Simulation summary

HSE predicts that iseite (Mn2Mo3O8) has a site-resolved spin magnetic moment of Mn of 4.20 Bohr magnetons and a site-resolved spin magnetic moment of Mo of 0.00 Bohr magnetons. In the lab, Mn2Mo3O8 (P63mc) shows an ordered moment of 4.3 μB (for Mn, 4.2 K, neutron powder diffraction).
r²SCAN gives YNiAl [P-62m] a volume per atom of 18.1 Å³/atom.
HSE gives cubic perovskite SrGeO3 a polycrystalline shear modulus G of 136 GPa, an effective isotropic Young modulus Y of 330 GPa, an isotropic Poisson's ratio of 0.217, a stiffness matrix element C11 of 333 GPa, a stiffness matrix element C12 of 125 GPa and a stiffness matrix element C13 of 125 GPa.
rev-vdW-DF2 predicts that rock-salt RbCl [Fm-3m] has a longitudinal sound speed of 3.18 km/s, a vT of 1.74 km/s and a Debye temperature (ΘD) of 166 K. Experiment gives it a longitudinal speed of sound of 3.08 km/s (at 298 K), a transverse speed of sound of 1.653 km/s (rock salt, 300 K, Hill average of single-crystal elastic constants, ultrasonic pulse) and a Debye temperature of 165 K.